Formula  Symmetry  Case  expt.  Functional  Remark  Result
RbAu3Se2  P-3m1  -  -  HSE06 + spin-orbit coupling  -  Seebeck coefficient S of the undoped material at 900 K -93 uV/K
Cu2NiSnO4  P2/m  300 K  -  r2SCAN+U  -  frequency ω at which the normalized cumulative κ_L reaches 50% 47 cm^-1; frequency ω at which the normalized cumulative κ_L reaches 90% 163 cm^-1
LiSr3SbO6  R-3c  -  -  DFT-r2SCAN  -  ε_s 14
ZnS  P3m1  -  -  DFT-r2SCAN  -  highest longitudinal piezoelectric constant e 0.16 C m⁻²; maximum longitudinal piezoelectric strain coefficient 1.6 pC/N; largest shear piezoelectric strain coefficient 2.7 pC/N; hydrostatic piezoelectric strain coefficient (magnitude) 0.1 pC/N; piezoelectric voltage constant g_33 maximized over crystal orientation 20.9 mV m/N; square of the maximum thickness-mode electromechanical coupling factor 0.2 %
bct Fe3B  -  -  -  DFT-r2SCAN  -  rms displacement of Fe along c at 298 K 0.064 Å; u_rms,⊥c(Fe, 298 K) 0.067 Å; rms displacement of B along c at 298 K 0.077 Å; u_rms,⊥c(B, 298 K) 0.078 Å
Ir5Sn7  I4mm  300 K  -  DFT-r2SCAN  metallic, and in good metals electrons carry most of the heat; the lattice part leaves out scattering by electrons, so may be too high  Wiedemann–Franz electronic thermal conductivity at 300 K 12 W/mK; lattice thermal conductivity along the a axis 2.5 W/mK; b-axis lattice thermal conductivity 2.5 W/mK; LTC along the c-axis 2.5 W/mK
Ag2BeSiTe4  I-4  holes  -  r2SCAN + spin-orbit coupling  -  maximum PF/τ at 300 K with a Seebeck coefficient of at least 100 μV/K in magnitude 4.5 ×10¹⁰ W/(m K² s); maximum PF/τ at 600 K with a Seebeck coefficient of at least 100 μV/K in magnitude 23 ×10¹⁰ W/(m K² s)
Ir2ZnB2  I4/mmm  -  -  HSE06 + spin-orbit coupling  -  intrinsic carrier concentration n_i at T = 300 K 2.6e+20 cm⁻³; intrinsic carrier concentration n_i at T = 600 K 3.6e+20 cm⁻³; intrinsic carrier concentration n_i at T = 900 K 5.1e+20 cm⁻³
4M-YSeF  -  -  -  DFT-r2SCAN  -  rms displacement of F along the a axis at 298 K 0.156 Å; root-mean-square displacement of fluorine atoms along b at 298 K 0.091 Å; rms displacement of F along c at 298 K 0.115 Å
Sr3NiIrO6  R-3c  -  -  r2SCAN+U  -  pressure coefficient dω/dp of the highest optical phonon 4.6 cm-1/GPa; mode gamma of the highest-energy phonon 0.86; minimum of −∂ln ω_i/∂ln V over modes with ω_i ≥ 50 cm-1 0.64; K_0 120 GPa
LaYCu2O2Te2  P4mm  holes  -  r2SCAN + spin-orbit coupling  -  largest ratio of power factor to scattering time at 300 K 5.8 ×10¹⁰ W/(m K² s); largest ratio of power factor to scattering time at 600 K 20 ×10¹⁰ W/(m K² s); largest ratio of power factor to scattering time at 900 K 36 ×10¹⁰ W/(m K² s)
beta-BiB3O6  P21/c  n-type conduction  -  HSE06 + spin-orbit coupling  The electrons are so heavy that they may hop rather than move in bands, which the calculation assumes  absolute Seebeck coefficient S(T = 300 K) at doping level N = 1e+18 cm⁻³ -753 uV/K; absolute Seebeck coefficient S(T = 300 K) at doping level N = 1e+19 cm⁻³ -555 uV/K; absolute Seebeck coefficient S(T = 300 K) at doping level N = 1e+20 cm⁻³ -356 uV/K; absolute Seebeck coefficient S(T = 300 K) at doping level N = 1e+21 cm⁻³ -156 uV/K
ZnAu2(CN)8·8H2O  P-1  electrons  -  r2SCAN + spin-orbit coupling  -  absolute Seebeck coefficient S(T = 900 K) at doping level N = 1e+18 cm⁻³ -726 uV/K; absolute Seebeck coefficient S(T = 900 K) at doping level N = 1e+19 cm⁻³ -528 uV/K; absolute Seebeck coefficient S(T = 900 K) at doping level N = 1e+20 cm⁻³ -329 uV/K; absolute Seebeck coefficient S(T = 900 K) at doping level N = 1e+21 cm⁻³ -128 uV/K
LaCuAl3  I4mm  -  -  DFT-r2SCAN  -  phonon cutoff energy 42 meV
Cu3AuS2  P1  holes  -  HSE06 + spin-orbit coupling  -  absolute Seebeck coefficient S(T = 300 K) at doping level N = 1e+18 cm⁻³ 428 uV/K; absolute Seebeck coefficient S(T = 300 K) at doping level N = 1e+19 cm⁻³ 234 uV/K; absolute Seebeck coefficient S(T = 300 K) at doping level N = 1e+20 cm⁻³ 79 uV/K; absolute Seebeck coefficient S(T = 300 K) at doping level N = 1e+21 cm⁻³ 29 uV/K
ZrGe2  Cmcm  -  -  DFT-r2SCAN  without LO-TO splitting  ω_max(Γ) 253 cm^-1
CaBi2O4  C2/m  -  -  DFT-r2SCAN  -  maximum phonon frequency 576 cm^-1; highest longitudinal-optic mode frequency at the Brillouin zone centre 576 cm^-1; mean vibrational frequency 268 cm^-1; Debye temperature θ_D from the average phonon frequency 515 K; largest phonon band gap 0 cm^-1; ZPVE 49.9 meV atom⁻¹
Nb4CoP  P4/mcc  -  -  DFT-r2SCAN  -  Drude plasma frequency 2.4 eV; rms Fermi velocity 0.21 ×10⁶ m/s; density of states at the Fermi level for both spins 0.73 per eV per atom; total e–ph coupling constant 0.56; transport electron-phonon coupling constant 0.57; median phonon energy weighted by α_tr²F(ω)/ω 19 meV
HoRh2B2C  I4/mmm  -  -  DFT-r2SCAN  -  total e–ph coupling constant 0.41; relative contribution of the three lowest phonon branches to λ 26 %; superconducting T_c without 4f moments 0.44 K; superconducting transition temperature from an anisotropic calculation without 4f moments 0.73 K; McMillan superconducting critical temperature in the absence of 4f moments 0.54 K; critical temperature T_c from the Allen–Dynes formula with the 4f electrons treated as nonmagnetic 0.55 K
spinel HgCr2S4  -  -  Debye temperature = 240 K (calorimetric, low-temperature specific heat)  DFT-r2SCAN  -  maximum phonon frequency 384 cm^-1; mean vibrational frequency 231 cm^-1; Debye temperature θ_D from the average phonon frequency 444 K; largest phonon band gap 0 cm^-1; ZPVE 43.0 meV atom⁻¹; c_V(298 K) 0.358 J/(g K)
Mg2InNbO6  R3  -  -  DFT-r2SCAN  signs depend on the cell's orientation  r33^el 1.46 pm/V; r51^el 0.31 pm/V; r22^el -0.31 pm/V; r11^el -0.20 pm/V; r13^el 0.30 pm/V; r41^el 0.00 pm/V
BaAgNbS4  P21/m  n-type conduction  -  HSE06 + spin-orbit coupling  -  absolute Seebeck coefficient S(T = 300 K) at doping level N = 1e+18 cm⁻³ -719 uV/K; absolute Seebeck coefficient S(T = 300 K) at doping level N = 1e+19 cm⁻³ -520 uV/K; absolute Seebeck coefficient S(T = 300 K) at doping level N = 1e+20 cm⁻³ -325 uV/K; absolute Seebeck coefficient S(T = 300 K) at doping level N = 1e+21 cm⁻³ -146 uV/K
Bi2Sb2Te3Se3  R3m  -  -  r2SCAN+rVV10 and r2SCAN  signs depend on the cell's orientation  d15 coefficient 22.6 pC/N; d22 coefficient 5.1 pC/N; d31 coefficient -1.7 pC/N; d33 coefficient 14.3 pC/N
SrBi2IrO6  P21/c  -  -  DFT-r2SCAN  has imaginary modes  largest imaginary phonon frequency -21 cm^-1; maximum phonon frequency 614 cm^-1
orthorhombic Y3Ge5  -  -  -  DFT-r2SCAN  -  average second-order on-site IFC of Y atoms 111 N/m; average second-order on-site IFC of Ge atoms 100 N/m
hexagonal Rb3Sb  P63/mmc  holes  -  HSE06 + spin-orbit coupling  -  absolute Seebeck coefficient S(T = 600 K) at doping level N = 1e+18 cm⁻³ -164 uV/K; absolute Seebeck coefficient S(T = 600 K) at doping level N = 1e+19 cm⁻³ 562 uV/K; absolute Seebeck coefficient S(T = 600 K) at doping level N = 1e+20 cm⁻³ 401 uV/K; absolute Seebeck coefficient S(T = 600 K) at doping level N = 1e+21 cm⁻³ 200 uV/K
Ti2Ru3As2  R3m  n-type conduction  -  r2SCAN + spin-orbit coupling  The undoped crystal's own electrons and holes change the coefficient by 10 μV/K or more up to 10¹⁹ per cm³ at 600 K and up to 10²⁰ at 900 K, and the second set's often at heavier doping and lower temperature too. Those values, of which some even have their sign reversed, hang on the gap, and on giving electrons and holes the same relaxation time. r2SCAN usually makes a gap too narrow. HSE06 gives these bands a gap of 0.86 eV  absolute Seebeck coefficient S(T = 600 K) at doping level N = 1e+18 cm⁻³ -271 uV/K; absolute Seebeck coefficient S(T = 600 K) at doping level N = 1e+19 cm⁻³ -518 uV/K; absolute Seebeck coefficient S(T = 600 K) at doping level N = 1e+20 cm⁻³ -334 uV/K; absolute Seebeck coefficient S(T = 600 K) at doping level N = 1e+21 cm⁻³ -157 uV/K
Mg2Al4Si5O18  Cccm  300 K  -  DFT-r2SCAN  -  phonon frequency below which 50% of the heat is carried for a grain size of 100 nm 83 cm^-1; phonon frequency below which 90% of the heat is carried for a grain size of 100 nm 267 cm^-1
Pb5Zr4TiO15  Cm  -  -  DFT-r2SCAN  signs depend on the cell's orientation  NLO coefficient d11 -6.14 pm/V; NLO coefficient d13 -4.89 pm/V; NLO coefficient d32 2.87 pm/V; NLO coefficient d33 1.59 pm/V; NLO coefficient d12 1.50 pm/V; NLO coefficient d31 0.26 pm/V
NaOH  P21/m  -  NaOH (Cmcm): cohesive energy = 999.75 kJ/mol (enthalpy of atomisation at 298.15 K), density = 2.03 g/cm³  r2SCAN+rVV10  -  E above hull 10 meV atom⁻¹; crystal binding energy relative to isolated atoms 3.57 eV/atom; crystal density 2.28 g/cm^3
KCd(NO2)3  R3  -  -  DFT-r2SCAN  -  elastic stiffness constant C15 0.0 GPa
orthorhombic perovskite SmScO3  -  300 K  -  DFT-r2SCAN  -  phonon thermal conductivity in the a direction inside one 100 nm grain 2.9 W/mK; lattice thermal conductivity along the b axis within a single 100 nm grain 2.9 W/mK; intragranular κ_lat along the c axis (grain size 100 nm) 3.0 W/mK